Calculated properties

* CaHgO₂ (R3̄m): DFT-r2SCAN cell volume per atom 17 A^3/atom
* Ba₂Hg (I4/mmm): DFT-r2SCAN cell volume per atom 46 A^3/atom; vs expt.: volume 44.66 Å³/atom (diffraction)
* HgO₆V₂ (C2/m): DFT-r2SCAN cell volume per atom 13 A^3/atom; vs expt.: HgO6V2 (Pbca): volume 11.69 Å³/atom (293 K, diffraction)
* IInO (Pmmn): optB86b-vdW cell volume per atom 24 A^3/atom
* In₂SSe₂ (Cc): r²SCAN+rVV10 cell volume per atom 28 A^3/atom
* BrH₃I₂Sr₃ (Cmme): r²SCAN+rVV10 cell volume per atom 25 A^3/atom
* FO₃PSn (P1): DFT-r2SCAN cell volume per atom 17 A^3/atom; vs expt.: FO3PSn (P21/c): volume 14.88 Å³/atom (diffraction)
* fcc Ga, NSP calculation: DFT-r2SCAN cell volume per atom 18 A^3/atom; vs expt.: Ga (Cmcm): volume 18.63 Å³/atom (220 K, diffraction)
* Re2RuB (Cmcm): DFT-r2SCAN cell volume per atom 12 A^3/atom
* HfTe₃ (P2₁/m): rev-vdW-DF2 cell volume per atom 29 A^3/atom
* CMo₂Si₃Ti₃ (P6₃/mcm): DFT-r2SCAN cell volume per atom 14 A^3/atom
* LiNa₂O₄P (I4̄2m): r²SCAN+rVV10 cell volume per atom 12 A^3/atom
* NSe₂Zr₂ (R3̄m): DFT-r2SCAN cell volume per atom 20 A^3/atom
* BeF₄Pb (I4₁/a): DFT-r2SCAN cell volume per atom 13 A^3/atom; vs expt.: BeF4Pb (Pnma): volume 12.91 Å³/atom (diffraction)
* Nd₂O₅S₂Ti₂ (I4/mmm): DFT-HSE06 cell volume per atom 16 A^3/atom
* Ba₄Pt₃Si (P6̄m2): DFT-r2SCAN cell volume per atom 36 A^3/atom
* CaCs₂O₄Sn (P2₁/m): DFT-r2SCAN cell volume per atom 21 A^3/atom
* F₃Sb (C2/c): HSE06+D3 cell volume per atom 17 A^3/atom; vs expt.: F3Sb (Ama2): volume 16.76 Å³/atom (diffraction)
* hexagonal perovskite BaNiO₃: r²SCAN+U cell volume per atom 13 A^3/atom; vs expt.: volume 13.20 Å³/atom (diffraction)
* K3TeF (Pm-3m): DFT-r2SCAN cell volume per atom 29 A^3/atom
* Li₃O₅SbZn (Cm): DFT-r2SCAN cell volume per atom 10 A^3/atom
* Cd₂Pt₂Sr (I4/mmm): DFT-r2SCAN cell volume per atom 23 A^3/atom
* Li5Ba3Zn4 (P3m1): DFT-r2SCAN cell volume per atom 28 A^3/atom
* CInNb₂ MAX phase (P6₃/mmc): DFT-r2SCAN cell volume per atom 16 A^3/atom